HgCaMg2O4 [R3m] | PBE+D3(BJ) | electron effective mass: 0.36 m_e
LiZnN [F-43m] | PBE | volume: 10 Å³/atom [measured: volume 9.67 Å³/atom (diffraction)]
Sn2SrPbO6 [Fm-3m] | MACE-MPA-0 (machine-learned potential) | shear modulus (Hill average): 78.88 GPa | Young's modulus (Hill average): 197.6 GPa | elastic constant C11: 250.7 GPa | elastic constant C12: 74.56 GPa | elastic constant C44: 73.29 GPa | Poisson's ratio (Hill average): 0.253
Al2Cu2Ni [R3m] | PBEsol | density of states within about 0.2 eV of the Fermi level: 0.469 states/eV per atom
rutile ZnF2 [P42/mnm] | r2SCAN | computed smallest direct gap: 4.457 eV [measured: band gap 7.0 eV]
ordered Zr0.5Hf0.5N [P4/mmm] | PBEsol | density of states within about 0.2 eV of the Fermi level: 0.300 states/eV per atom | mean Fermi velocity: 10.44 10⁵ m/s
Ti3AlC2 [P63/mmc] | PBEsol | formation energy: -0.8 eV/atom
Ni11Fe4Mn [Cm] | AM05 (remark: doubtful: it includes the strain energy of another functional's geometry) | formation energy: 0.0 eV/atom
VSi3 [Pm-3n], on the lattice of VGe3 | PW91 | computed band gap: 0.0 eV
rocksalt zirconium nitride [Fm-3m] | PBE (remark: without LO-TO splitting) | highest zone-center phonon: 477 cm-1
ordered Mg0.25Zn0.75S0.75Se0.25 [R3m] | PET-OMat-S (machine-learned potential) | volume: 22 Å³/atom
O3-sodium cobalt oxide, -4.5% uniaxial strain along [0001] | PBEsol | lattice constant a: 2.917 Å | lattice constant c: 14.69 Å | density: 5.243 g/cm³ | mean distance to the nearest neighbour: 2.010 Å | shortest distance from Na to its first shell of neighbours: 2.267 Å | longest distance from Na to its first shell of neighbours: 2.267 Å [measured: unstrained NaCoO2 (rhombohedral layered, R-3m): a = 2.888, c = 15.599 Å (300 K, hexagonal setting, powder XRD)]